Calculated properties

Compound, Space group, System, Theory, Remark, Result, experiment
SrMgPdGe2, I-4m2, -, PET-OMat-S (machine-learned potential), -, elastic constant C44 44.49 GPa; Poisson's ratio (Hill average) 0.253; longitudinal speed of sound in a polycrystal 4.398 km/s; transverse speed of sound in a polycrystal 2.529 km/s; elastic Debye temperature 301.8 K, -
Au2GeSSe2, Imm2, -, AM05, doubtful: it includes the strain energy of another functional's geometry, energy of formation -0.01 eV/atom, -
Ra2YMoO6, Fm-3m, under biaxial strain of -0.75% in the (001) plane, LDA, -, density of states within about 0.2 eV of the Fermi level 0.350 states/eV per atom, -
TaCu2, I4/mmm, -, PBEsol, without LO-TO splitting, top optical phonon 231 cm-1, -
Pb2Fe2OS2F2, I4/mmm, -, MS0, -, density of states within about 0.2 eV of the Fermi level 0.256 states/eV per atom; spin polarisation near the Fermi level 16.75 %; largest spin moment on one atom 3.490 μB, -
CdN6, C2, P = 15 GPa, DD-r²SCANH, -, theoretical band gap 3.45 eV, -
Ge2SiC, P-4m2, at 12 GPa, r2SCAN, -, density of states within about 0.2 eV of the Fermi level 0.040 states/eV per atom, -
VB2 (vanadium diboride), R-3m, +0.8% strain applied along the [0001] axis, HSE06, -, volume 8.2 Å³/atom, "unstrained VB2 (P6/mmm): volume = 7.93 Å³/atom (295 K, diffraction)"
Be2Zn2STe3, Pmm2, -, GLLB-SC, -, hole mass (harmonic mean over directions) 0.321 m_e, -
Fe6SiGe2, P-62m, -, r2SCAN, -, net moment 1.46 μB/atom, -
SbTe5, P2/m, under biaxial strain of +2% in the (001) plane, HSE06, -, lowest optical phonon at the zone centre (negative if imaginary) -73.91 cm⁻¹, -
Ti3Ir2PtAl3, P-62m, -, SevenNet-l3i5 (machine-learned potential), -, bulk modulus 167 GPa, -
YPdAu4, F-43m, -, PBEsol, -, phonon-limited resistivity at 300 K 40.9 μΩ cm, -
Zn3Al, P63/mmc, -, r²SCAN+SOC, -, volume 14.9 Å³/atom, -
NiO (nickel oxide), R-3m, -1% strain applied along the [1-100] axis, r²SCANh, -, net moment 0.00 μB/atom, -
Pd2Zn3, P-3m1, -, PET-OMat-S (machine-learned potential), -, lowest optical phonon at the zone centre (negative if imaginary) 98.24 cm⁻¹, -